First-principles data

compound	space group	case	method	remark	result	measured
magnesium metagermanate (MgGeO3)	Cm	ε_[100] = -0.5%, uniaxial	GLLB-SC	-	computed smallest direct gap 2.426 eV	unstrained MgGeO3 (Pbca): optical gap 5.68 eV (polycrystal, 295 K, diffuse reflectance)
Cd3Nb2Sb4	P-43m	-	MACE-MPA-0 (machine-learned potential)	-	bulk modulus 57 GPa	-
MoWSe4	P-6m2	(0001)-plane biaxial strain: -1.2%	WC	-	computed band gap 0.79 eV	Mo0.5W0.5Se2 (monolayer, P63/mmc): optical gap 1.63 eV (monolayer, 12 K, photoluminescence)
Al8Cu3Rh	C2	(001)-plane biaxial strain: +2.4%	MACE-MPA-0 (machine-learned potential)	-	volume 15.4 Å³ per atom	-
MnCr2O4	I41md	+3% biaxial strain in the (100) plane	GGA-PBEsol	-	lattice constant c 8.434 Å; density 4.968 g/cm³; mean distance to the nearest neighbour 1.997 Å; shortest distance from Cr to its first shell of neighbours 1.984 Å; longest distance from Cr to its first shell of neighbours 2.022 Å; strain normal to the (100) plane -2.908 %	unstrained MnCr2O4 (cubic, Fd-3m): density 4.97 g/cm³ (293 K)
chromium sulfide bromide (CrSBr)	-	ultrathin sheet	MS2	-	electron affinity 4.98 eV	-
CuH2N	I-4	2 GPa	revTPSS	-	computed band gap 0.92 eV	-
Ir2PtTiSi4	Pm	ε_[001] = +3%, uniaxial	GGA-PBEsol	-	longest distance from Ir to its first shell of neighbours 3.118 Å; mean transverse strain -1.175 %	-
TiTaW2	Cmm2	-	GGA-PBEsol	-	lattice constant a 3.176 Å; lattice constant b 4.537 Å; lattice constant c 9.010 Å; density 15.26 g/cm³; mean distance to the nearest neighbour 2.717 Å	-
ZrHfSi2O8	I-4	-	GGA-PBEsol	doubtful	mean electron effective mass 7.56 electron masses	-
aluminum nitride (AlN)	F-43m	-	GGA-PBEsol	doubtful	hole mass (harmonic mean over directions) 0.646 m_e	-
Sr2HfSnO6	P4/mbm	-	PBE0	doubtful: it includes the strain energy of another functional's geometry	energy relative to the I4/m order 7.833 meV/atom	-
MoOS	F-43m	strained +5.4% in shear between [001] and [110]	GGA-PBE	-	net magnetic moment 0.67 μB per atom	-
HgZnSeTe	R3m	(10-10)-plane biaxial strain: -3%	GGA-PBE	-	computed band gap 0.00 eV	-
SnHfS2Te2	P3m1	(0001)-plane biaxial strain: +0.5%	optB88-vdW	-	computed band gap 0.00 eV	-
VTi2ZrSi4	Pmmm	10 GPa	r²SCAN	-	computed band gap 0.00 eV	-
SnSi7	R3	-	GFN1-xTB (tight binding)	without LO-TO splitting	highest zone-center phonon frequency 462 cm⁻¹	-
Zn2SSe	P-4m2	ε_[001] = +2.4%, uniaxial	PET-OMat-S (machine-learned potential)	-	energy relative to the unstrained cell 2.033 meV/atom; uniaxial stress, positive in tension 1.280 GPa	-
RbCuMnN2	P-4m2	at 1.5 GPa	GGA-PBE	-	lattice constant a 3.590 Å; lattice constant c 6.321 Å; density 4.729 g/cm³; mean distance to the nearest neighbour 2.176 Å; shortest distance from Mn to its first shell of neighbours 1.990 Å; longest distance from Mn to its first shell of neighbours 1.990 Å	-
Sn2AuRh	P-3m1	-	GGA-PBE	-	computed band gap 0.00 eV	-
Si3Sb4	P31c	-	RPBE+D3	doubtful: it includes the strain energy of another functional's geometry	formation energy 0.34 eV per atom	-
NiMnF4	Cmmm	-	PET-OMat-S (machine-learned potential)	not the ground state	shear modulus (Hill average) 34.39 GPa; Young's modulus (Hill average) 91.94 GPa	-
Mn2Co4GaPb	R-3m	-	GGA-PBEsol	-	formation energy 0.03 eV per atom	-
RuNiAl2	P4/mmm	-	GGA-PBE	doubtful: it includes the strain energy of another functional's geometry	formation energy -0.67 eV per atom	-